First-principles data

According to DFT (PBEsol), tetragonal Zn3PbS4 in I-42m has a calculated band gap of 1.22 eV.
According to B1WC, InGa2Sb2P in Cmc21 has a calculated band gap of 0.47 eV.
At the SevenNet-l3i5 (machine-learned potential) level, tetragonal Zn5RhCa in P4/mmm shows a lowest optical phonon at the zone centre (negative if imaginary) of -34.33 cm⁻¹.
At the PET-OMat-S (machine-learned potential) level, MgPSe2Br in C2/m shows a lowest optical phonon at the zone centre (negative if imaginary) of 33.31 cm⁻¹, a mean lattice thermal conductivity at 300 K of 1.230 W/(m K) and a mean lattice thermal conductivity at 300 K with a single isotope of each element of 1.238 W/(m K).
According to PET-OMAD-S (machine-learned potential), Ga2AlBAs4 in R3m has a lowest optical phonon at the zone centre (negative if imaginary) of 50.50 cm⁻¹.
At the DFT (r2SCAN) level, orthorhombic FeCr2 in Cmcm (remark: doubtful) shows a net moment of 0.76 μB/atom.
At the DFT (PBEsol) level, monoclinic In2KCs2I5 in C2/m shows a hole mass (harmonic mean over directions) of 1.868 m_e, an energy of mixing from Cs3In2I5 and K3In2I5 in the C2/m structure of 1.602 meV/atom and a highest zone-centre vibration of the computed cell of 106.4 cm⁻¹.
At the PET-MAD-S 1.6+D3(BJ) (machine-learned potential) level, rhombohedral CdSrNBr in R-3m (remark: without LO-TO splitting) shows a top optical phonon of 450 cm-1.
At the DFT (LDA) level, orthorhombic AuV in Pmma shows a lowest optical phonon at the zone centre (negative if imaginary) of 80.27 cm⁻¹.
At the DFT (PBEsol) level, cubic BSbO4 in F-43m shows a shear modulus (Hill average) of 22.18 GPa, a Young's modulus (Hill average) of 62.87 GPa, an elastic constant C11 of 146.1 GPa, an elastic constant C12 of 116.7 GPa, an elastic constant C44 of 29.20 GPa and a Poisson's ratio (Hill average) of 0.417.
According to MACE-MPA-0 (machine-learned potential), monoclinic Al6Pt in C2/m has a shear modulus (Hill average) of 25.75 GPa, a Young's modulus (Hill average) of 71.16 GPa, a Poisson's ratio (Hill average) of 0.382, a longitudinal speed of sound in a polycrystal of 5.010 km/s, a transverse speed of sound in a polycrystal of 2.192 km/s and an elastic Debye temperature of 293.7 K.
According to r2SCAN+rVV10, tetragonal AuNi2ZnN in P4/mmm has a volume of 11.6 Å³/atom.
According to rVV10, Ti2BC in Amm2 has a density of states within about 0.2 eV of the Fermi level of 0.385 states/eV per atom and a mean Fermi velocity of 4.102 10⁵ m/s.
As measured, PtGe2 (Pnnm) has a volume of 17.39 Å³/atom (diffraction). According to DFT (LDA), PtGe2 in Pnnm has a volume of 17.0 Å³/atom.
According to mBEEF, half-Heusler PtTiGe in F-43m (-0.75% [110] uniaxial strain) has an energy relative to the unstrained cell of 0.473 meV/atom and a uniaxial stress, positive in tension of -1.212 GPa.
At the DFT (LDA) level, tetragonal CoRh5 in P4/mmm (under 3 GPa) shows a density of states within about 0.4 eV of the Fermi level of 1.405 states/eV per atom and a largest spin moment on one atom of 1.220 μB.
According to DFT (PBEsol), tetragonal ordered InP0.8Sb0.2 in I-4 has a transverse speed of sound in a polycrystal of 2.415 km/s and an elastic Debye temperature of 267.5 K.
In experiments on TiO2 (P21/c), the volume is 8.68 Å³/atom (diffraction). According to r2SCANh, baddeleyite-type TiO2 in P21/c has a volume of 9.6 Å³/atom.
At the DFT (PBEsol) level, rhombohedral HgMgSeTe in R3m shows a lowest optical phonon at the zone centre (negative if imaginary) of 29.84 cm⁻¹.
According to MACE-MPA-0 (machine-learned potential), tetragonal Sn2ZnBeAs4 in I-4 has a bulk modulus of 63 GPa.
According to hybrid DFT (HSE06), monoclinic ordered Si0.5Sn0.25Ge0.25 in Cc has a calculated band gap of 0.94 eV.
According to SCAN, orthorhombic HfSi2GeS8 in Cmm2 has a density of states within about 0.4 eV of the Fermi level of 0.149 states/eV per atom.
According to HSE06+D3(BJ), rhombohedral BaSeSO6 in R3 has an energy of formation of -1.50 eV/atom.
At the r2SCAN+D3(BJ)-ATM level, Y3Ga5O4 in C2 shows an energy of formation of -1.71 eV/atom.
According to PBE0, monoclinic Ga2In2Se2STe in Cm (remark: doubtful: it includes the strain energy of another functional's geometry) has an energy of mixing from In2Ga2Se3Te and In2Ga2S3Te in the Cm structure of 10.30 meV/atom.
At the optB88-vdW level, FeNi4 in I4/m shows an energy of formation of -0.04 eV/atom.
At the BEEF-vdW level, rhombohedral GaZnAuSr in R3m shows an energy of formation of -0.43 eV/atom.
At the DFT (PBEsol) level, LaCuO2 in P63/mmc shows a shear modulus (Hill average) of 26.24 GPa, a Young's modulus (Hill average) of 72.98 GPa, an elastic constant C11 of 165.0 GPa, an elastic constant C12 of 72.75 GPa and an elastic constant C13 of 81.00 GPa.
According to r2SCAN+SOC, tetragonal ZrScSi2Sb2 in P4mm has an energy of formation of -0.56 eV/atom.
At the hybrid DFT (HSE06) level, tetragonal Ir2Hf2Ca in I4/mmm (remark: without LO-TO splitting) shows a top optical phonon of 208 cm-1.
According to DFT (PBEsol), trigonal ZrCu2P2 in P-3m1 (+1.5% [0001] uniaxial strain) has a lowest optical phonon at the zone centre (negative if imaginary) of 111.0 cm⁻¹.
At the r2SCAN+D3(BJ)-ATM level, chalcopyrite MgSiAs2 (under 1 GPa) shows a volume of 22.8 Å³/atom.